| Formula | Space group | Case | Functional | Remark | Result | observed |
|---|---|---|---|---|---|---|
| BeMgSe2 | C2 | - | PBEsol | - | ε$_{∞}$ (isotropic average) 5.521; n$_{∞}$ (orientational average) 2.350 | - |
| ordered TiSi$_{0.5}$Sn$_{0.5}$ | I$\bar{4}$m2 | - | r2SCAN | - | enthalpy of formation -0.36 eV/atom | - |
| ordered Ga$_{0.6}$In$_{0.4}$Bi | I$\bar{4}$m2 | +2.4% isotropic strain within the (100) plane | LDA | - | electronic DOS in a window of about ±0.2 eV centered on the Fermi energy 0.116 states/eV per atom; total energy per atom referenced to zero strain 8.731 meV per atom; average in-plane stress (σ$_{xx}$ + σ$_{yy}$)/2 (tensile > 0) 1.708 GPa | - |
| Sr2AuP | Fm-3m | - | BLYP | - | direction-averaged hole mass m$_{h}$ (harmonic mean) 0.217 mₑ; Hill-averaged shear modulus G$_{H}$ 27.48 GPa; E$_{Hill}$ 69.18 GPa; second-order elastic constant C$_{11}$ 109.9 GPa; second-order elastic constant C$_{12}$ 16.79 GPa | - |
| TaNb2W3C3 | P3m1 | - | MGGAC | - | electronic DOS in a window of about ±0.2 eV centered on the Fermi energy 0.338 states/eV per atom | - |
| Cs$_{2}$K$_{2}$OCl$_{2}$ | I4/mmm | - | PBEsol | doubtful | direction-averaged hole mass m$_{h}$ (harmonic mean) 1.569 mₑ | - |
| SnPtS$_{3}$Se | Cm | - | MACE-MPA-0+D3(BJ) (machine-learned potential) | - | volume 21.4 Å3/atom | - |
| Hg$_{6}$S$_{3}$SeTe$_{2}$ | P3m1 | - | PBEsol | - | enthalpy of formation -0.15 eV/atom | - |
| Ti$_{2}$MoPd | P4/mmm | - | N12 | - | enthalpy of formation -0.39 eV/atom | - |
| RuPt$_{5}$ | Cmmm | - | PBEsol | - | bulk modulus 297 GPa | - |
| TiGaAl | P4/nmm | - | r2SCAN | - | resistivity ρ at 300 K 31.1 μΩ cm | - |
| LiYTe2 | P3m1 | - | PET-MAD-S 1.6 (machine-learned potential) | - | minimum optical phonon frequency ω$_{min}$ at the Γ point (imaginary modes negative) 77.94 cm-1 | - |
| L12 Mn$_{3}$Pt | Pm$\bar{3}$m | - | LDA | - | net magnetization 2.59 μB per atom | - |
| YTi$_{2}$ | R$\bar{3}$m | lattice fixed to that of YSc$_{2}$ | HISS+SOC | - | theoretical bandgap 0.00 eV | - |
| NbW4Mo | C2/m | -1.5% uniaxial strain along [010] | r2SCAN | - | volume 16.1 Å3/atom | - |
| Pt$_{3}$Ag$_{2}$Cu | P$\bar{3}$m1 | - | HSEsol | - | volume 14.8 Å3/atom | - |
| NbTi$_{3}$N$_{4}$ | Pmmm | lattice fixed to that of HfTi$_{3}$N$_{4}$ | HSE06 | - | theoretical bandgap 0.00 eV | - |
| Li$_{2}$Zn$_{2}$AsP | Cm | under uniaxial strain of +1.2% in the [100] direction | HSE06 | - | theoretical smallest direct gap 1.770 eV | - |
| Rb2SeBr4 | I4/mmm | -1% biaxial strain in the (110) plane | GW (G0W0 from PBE) | - | theoretical bandgap 3.79 eV | - |
| Zr$_{6}$C$_{2}$B | P$\bar{3}$1m | - | optB88-vdW | - | enthalpy of formation -0.55 eV/atom | - |
| Sr$_{2}$Au | I4/mmm | - | PBEsol | - | bulk modulus 25 GPa | - |
| Ta$_{2}$N | P6$_{3}$/mmc | lattice fixed to that of Mo$_{2}$N | LDA | - | electronic DOS in a window of about ±0.2 eV centered on the Fermi energy 0.436 states/eV per atom | - |
| Pt$_{3}$SO$_{5}$ | R3 | - | HSE06+D3(BJ) | - | bulk modulus 85 GPa | - |
| LiNbO3-type ZnTiO$_{3}$ | R3c | under uniaxial strain of -0.8% in the [1$\bar{1}$00] direction | r2SCAN | - | theoretical bandgap 3.26 eV | unstrained ZnTiO3 (R-3): band gap 3.1 eV |
| KTaO3 | Pm-3m | -1% uniaxial strain along [111] | PBEsol | without LO-TO splitting | highest-frequency Γ mode without LO–TO splitting 537 cm-1 | unstrained KTaO3 (Pm-3m): highest zone-centre phonon 543 cm⁻¹ (powder, 300 K, infrared reflectivity) |
| Zn$_{2}$SnSiAs$_{4}$ | I$\bar{4}$2m | under 1.5 GPa | r2SCAN | - | theoretical smallest direct gap 0.487 eV | - |
| Ti$_{2}$Nb$_{2}$Ru | I4/mmm | - | r2SCAN | - | density 7.822 g/cc; mean NN distance 2.720 Å; unit-cell edge length a 3.161 Å; unit cell dimension c 16.26 Å; mean distance d$_{avg}$ of the 14 nearest atoms from the Nb site 2.980 Å | - |
| SiTe$_{2}$ | Ibam | under 6 GPa | r²SCAN+D3(BJ) | - | volume 26.6 Å3/atom | - |
| Co$_{3}$NiFe$_{4}$ | Im$\bar{3}$m | - | MEAM (force field) | without LO-TO splitting | highest-frequency Γ mode without LO–TO splitting 306 cm-1 | - |
| La$_{3}$SbTe$_{2}$ | Immm | - | r²SCAN+D3(BJ)+SOC | doubtful: it includes the strain energy of another functional's geometry | enthalpy of formation -1.77 eV/atom | - |
| Se | C2/m | - | rVV10 | - | d$_{min}$(Se–first shell) 2.327 Å; longest Se–X distance (X = first-shell neighbor) 2.327 Å | - |
| PbHgSSe | P6$_{3}$mc | under 1 GPa | LDA | - | volume 26.4 Å3/atom | - |